orthorhombic AlHf3N (space group Cmcm, orthorhombic) / Eliashberg theory (on r2SCAN's linear response, with PBEsol's spin-orbit correction) / Sommerfeld coefficient γ (r2SCAN, SOC-corrected where applicable): 7.91 mJ/(mol K²) / anisotropic Eliashberg Tc with the r2SCAN functional (incl. SOC correction, if any): 0.3 K / dimensionless e-ph coupling constant: 0.39 / T_c (isotropic Migdal–Eliashberg): 0.3 K / clean-limit London penetration depth (r2SCAN, with any spin-orbit correction): 61 nm / clean-limit coherence length (r2SCAN, with any SOC correction): 1537 nm
monoclinic VHfO4 (space group P2/c, monoclinic) / r2SCAN+U with the gap of HSE06, with independent particles / optical constant k of the film at 193 nm: 0.75 / Re(ñ) of the film at 193 nm: 2.59
(110) tetragonal Sn2TiO4 surface (space group P42/mbc, tetragonal) / DFT (r2SCAN) / surface energy: 0.27 J/m2
perovskite VSrO3 / DFT (r2SCAN) / mean atomic volume: 11.3 Å^3/atom [measured: volume 11.33 Å³/atom (diffraction)]